Calculated properties

| Crystal | Space group | System | Method | Remark | Result | measured |
|---|---|---|---|---|---|---|
| RbPb$_2$PBr$_2$ | No. 187 | - | RPBE | - | theoretical E$_{gap}$ 0.39 eV | - |
| PdNi$_3$Si$_4$ | No. 6 | (001) biaxial strain, ε$_∥$ = +3%, ε$_⊥$ = 0 | DFT-LDA | doubtful | E(ε) − E(0) 27.62 meV/atom | - |
| ScAlN$_2$ | No. 123 | +0.8% (100) biaxial strain | PET-OMAD-S+D3(BJ) (machine-learned potential) | - | E(ε) − E(0) 2.007 meV/atom; avg. in-plane stress (+ = tension) 4.127 GPa | - |
| TiSiC$_2$ | No. 186 | - | PET-OMAD-S (machine-learned potential) | - | bulk elastic modulus 181 GPa | - |
| magnesium peroxide | No. 166 | - | DFT (PBEsol) | - | atomic volume 10.0 Å3/atom | - |
| Cs2GeF6 | Fm-3m | - | PET-MAD-S 1.6 (machine-learned potential) | - | polycrystalline longitudinal sound velocity 2.743 km s⁻¹; shear sound speed (polycrystalline) 1.517 km s⁻¹; Debye temperature from elastic constants 185.1 K | - |
| P2Se5 | Fdd2 | - | PBE+rVV10L | - | electron band mass 0.51 m_0 | - |
| AlInGa2O6 | P-3m1 | - | DFT (PBEsol) | - | electron band mass 0.24 m_0 | - |
| zinc tungstate | - | sheet, ε$_{biax}$ = +2% in plane | DFT-LDA | - | ionization energy 7.93 eV | - |
| MgZnO2 | P3m1 | P3m1 order with 33% unlike pairs | DFT (PBE) | - | ΔE$_f$ -2.02 eV atom⁻¹ | - |
| MoReS$_3$Se | No. 156 | - | hybrid DFT (HSE06) | - | theoretical E$_{gap}$ 0.00 eV | - |
| AuInSn | No. 216 | - | WC | - | DOS near E$_F$ (about ±0.2 eV) 0.339 states/eV per atom; average v$_F$ 10.84 10⁵ m/s | - |
| TiNb$_3$Co$_8$ | No. 115 | -1.5% (001) biaxial strain | DFT (PBE) | - | atomic volume 12.4 Å3/atom | - |
| Ni3Pb2S2 | R-3m | +3% biaxial strain in the (0001) plane | DFT (r2SCAN) | - | atomic volume 18.4 Å3/atom | unstrained Ni3Pb2S2 (R-3m): volume = 17.51 Å³/atom (diffraction) |
| SnGeSi$_2$O$_8$ | No. 47 | ε_[010] = +2.4%, uniaxial | DFT-LDA | - | electron band mass 0.29 m_0 | - |
| Zn$_2$SSe | No. 115 | +2% (001) biaxial strain | DFT (PBE) | - | theoretical minimum direct band gap 1.382 eV | - |